Compound; Symmetry; System; experimental value; Method; Remark; Result
NiIn2; I4/mcm; (101) facet, 10.5 Å film; -; r²SCAN; -; workfunction 4.28 eV
InB2AlP4; Amm2; Sn substituting for Al (site 1 of 2), 1 in 4; -; PBE; doubtful: it includes the strain energy of another functional's geometry; energy of substitution 2.18 eV
FeSb2; Pnnm; (001) surface, 6.2 Å film; -; PBEsol; doubtful; density of electronic states g(E) within roughly 0.2 eV on either side of the Fermi level 0.911 states/eV per atom
C40 molybdenum disilicide; -; (11-20) facet, 6.1 Å film; -; HSE06; -; calculated energy gap 0.00 eV
TaWSi4; Cmmm; (010) facet, 8.0 Å film; -; PBE; -; surface energy per unit area 2.17 J/m²
HfTa2C3; -; (001) surface slab, about 10 Å thick ({110} on the underlying cubic axes), with W for the outermost Ta; -; PBE; -; workfunction 4.69 eV
indium bismuthide; P63/mmc; (10-10) facet, 7.2 Å film; -; PBEsol; -; "average nearest-neighbor distance 3.095 Å; vertical distance between the film's topmost and bottommost nuclei 5.654 Å; min. internuclear distance 3.075 Å"
Sn3Ge5; Amm2; Cu_i⁰ center, 32-atom cell, Ge-rich; -; r²SCAN+rVV10; doubtful: it includes the strain energy of another functional's geometry; formation enthalpy 1.27 eV
antimony(III) telluride; R-3m; -; -; PBE+D3(BJ); -; calculated HOMO-LUMO gap 0.096 eV
BiInSe3; -; atomically thin sheet; -; PBE; -; VBM depth below vacuum 5.78 eV
tantalum nitride; P-62m; (10-10) facet, 16.4 Å film; -; PBEsol; -; density of electronic states g(E) within roughly 0.2 eV on either side of the Fermi level 0.235 states/eV per atom
Ge3Si; P63mc; (10-10) facet, 3.5 Å film, hydrogen-capped; -; HSE06@PBE; -; VBM depth below vacuum 5.32 eV
GeSSe; P3m1; sheet, 2 layers; -; r²SCAN; doubtful; E_vac − E_CBM 5.54 eV
titanium orthosilicate; Cmmm; (010) facet, 12.7 Å film; -; SevenNet-l3i5 (machine-learned potential); -; surface energy per unit area 0.84 J/m²
TiSiC2; R3m; Zr_Ti center, under -1% of biaxial strain in the (0001) plane (on the ordered crystal's own axes), 1 in 16; -; PBE; doubtful: it includes the strain energy of another functional's geometry; energy of substitution 0.57 eV
L21 Ni2ZnGe; -; Ni_Zn⁰ center, 32-atom cell, from the pure elements; -; WC; doubtful: it includes the strain energy of another functional's geometry; formation enthalpy 0.17 eV
Pb3SiGe2C6; P31m; v_Pb⁰ center, 36-atom cell; -; PBE; doubtful: the moment doesn't fit the electron count, so bands are partly filled on this k-mesh; calculated HOMO-LUMO gap 0.000 eV
HfTiBN; R3m; C substituting for N, 14.3% C; -; RPBE; -; density of electronic states g(E) within roughly 0.4 eV on either side of the Fermi level 0.249 states/eV per atom
In2SeS; R3m; -; -; PBE+D3(BJ); -; average volume per atom 27.4 Å^3/atom
zinc chromite; I41/amd; -; -; PBEsol+U; -; maximum atom-resolved spin moment 2.783 Bohr magnetons
WSSe; R3m; -; WSSe (alloy, P63/mmc): optical gap 1.77 eV (1 layer, micro-photoluminescence peak); HSE06@PBE; -; calculated smallest direct gap 2.315 eV
Cd2MnS3; Imm2; (010) facet, 18.1 Å film; -; PBE+U; doubtful: it includes the strain energy of another functional's geometry; surface energy per unit area 0.37 J/m²
BiSbSeTe2; C2/m; sheet, 1 layer; -; PBE+D3; -; E_vac − E_CBM 4.21 eV
CdMgS2; P3m1; (11-20) surface, 8.2 Å film; -; HSE06@PBE; -; VBM depth below vacuum 7.05 eV